| Formula | Space group | System | lab value | Method | Remark | Result |
|---|---|---|---|---|---|---|
| ZnMgO₂ | Pmc2₁ | [100] axis strained uniaxially by -1.6% | - | r2SCAN | - | electron band mass 0.30 m_0 |
| WSeTe | - | two-dimensional crystal, in-plane εxx = εyy = -1.2% | - | r2SCAN+rVV10 | - | theoretical lowest direct bandgap 1.522 eV |
| Cd₂MgSe₂Te | P3m1 | - | - | GLLB-SC | - | theoretical band-gap energy 1.6 eV |
| cubic perovskite RbGeI₃ | - | - | - | PBEsol | doubtful: the gap is so narrow that the bands may be inverted | electron band mass 0.05 m_0 |
| Ge₂Sb₂Se₂Te₃ | Cm | under biaxial strain of -1.2% in the (001) plane | - | MACE-MPA-0 (machine-learned potential) | - | volume 30 A^3/atom |
| hexagonal GaTe | P63/mmc | - | GaTe (P63/mmc): smallest direct gap 1.45 eV (film, optical transmission) | r2SCAN+D4 | - | theoretical band-gap energy 0.3 eV |
| BiCaEu | I4/mmm | - | - | PBEsol | - | highest spin moment of any atom 6.727 Bohr magnetons |
| BiSbSeTe2 | - | sheet | - | r2SCAN | doubtful | electron affinity 4.4 eV |
| SiSn | P6₃mc | - | - | LDA | - | volume 27 A^3/atom |
| MgGe₂TiTe₅ | P3m1 | +0.75% [11̄00]/[0001] shear strain | - | rev-vdW-DF2 | - | mean nearest-neighbour (NN) spacing 2.810 Å; shortest bond length from Ge to its first coordination sphere 2.826 Å; maximum distance from Ge to its first-shell neighbors 3.189 Å |
| FeMnLi₂O₄ | P2 | under biaxial strain of -1.5% in the (001) plane | - | PBE | - | net spin moment 0.0 μB per atom |
| rock-salt CdTe | - | - | CdTe (F-43m): shear modulus 14.2 GPa; CdTe (cubic, F-43m): Young's modulus 36.52 GPa | rev-vdW-DF2 | - | Fermi-level density of states 0.534 states/eV per atom; average Fermi velocity 4.973 10⁵ m/s; isotropic shear modulus μ (Hill approximation) 20.78 GPa; E_Hill 54.53 GPa; C11 92.10 GPa; C12 26.55 GPa |
| zinc-blende GaAs | - | - | Poisson's ratio 0.24, microindentation hardness 721 kgf/mm², longitudinal speed of sound 5.2 km/s (cubic), transverse speed of sound 3.35 km/s (300 K), Debye temperature 344 K (cubic) | PBEsol | - | Poisson's ratio from the Hill-averaged bulk and shear moduli 0.242; theoretical Vickers hardness (Hv, empirical model) 6.518 GPa; isotropic aggregate VP 4.896 km s⁻¹; shear sound speed (polycrystalline) 2.857 km s⁻¹; Debye temperature (elastic) 333.2 K |
| TiLa₂CaO₆ | P2₁/c | [010] axis strained uniaxially by +1.5% | - | PBEsol | doubtful: the differences between the cells may be largely numerical noise or rounding | electron band mass 1.68 m_0 |
| Al₄Te₂SeS | Pm | - | - | LDA | - | electron band mass 0.49 m_0 |
| ZnCoO₃ | R3̄ | [0001] axis strained uniaxially by +1% | - | MACE-MPA-0 (machine-learned potential) | - | volume 10 A^3/atom |
| Tl₃AsSe₂S | Cm | - | - | PBE0@PBE | - | theoretical band-gap energy 2.1 eV |
| In₂CuGeO₆ | P6̄m2 | under biaxial strain of -1.2% in the (0001) plane | - | PBEsol | - | D(E) averaged from about 0.2 eV below to about 0.2 eV above EF 0.132 states/eV per atom; DOS spin polarization near EF 1.10 %; highest spin moment of any atom 0.596 Bohr magnetons; strain energy 2.496 meV per atom; half-trace of the in-plane stress tensor (compression negative) -2.750 GPa |
| Pt2IrIn | P4/mmm | - | - | MACE-MPA-0 (machine-learned potential) | without LO-TO splitting | highest optical phonon frequency at Γ 170 cm-1 |
| PdMnTe₂ | P3̄m1 | [0001] axis strained uniaxially by -0.5% | - | LDA | - | D(E) averaged from about 0.2 eV below to about 0.2 eV above EF 0.552 states/eV per atom; DOS spin polarization near EF 8.61 %; highest spin moment of any atom 3.604 Bohr magnetons |
| Ir₃La₇ | P6₃mc | - | - | r2SCAN | - | D(E) averaged from about 0.4 eV below to about 0.4 eV above EF 1.020 states/eV per atom |
| TiHfO₄ | P4̄m2 | at p = 5 GPa | - | LDA | - | theoretical lowest direct bandgap 2.412 eV |
| Ti3InN | Pm-3m | +0.75% uniaxial strain along [110] | - | r2SCAN | - | strain energy -1.630 meV per atom; uniaxial stress (+ tensile, − compressive) -0.222 GPa |
| GaPN2 | P-62m | - | - | rSCAN | - | D(E) averaged from about 0.4 eV below to about 0.4 eV above EF 0.257 states/eV per atom |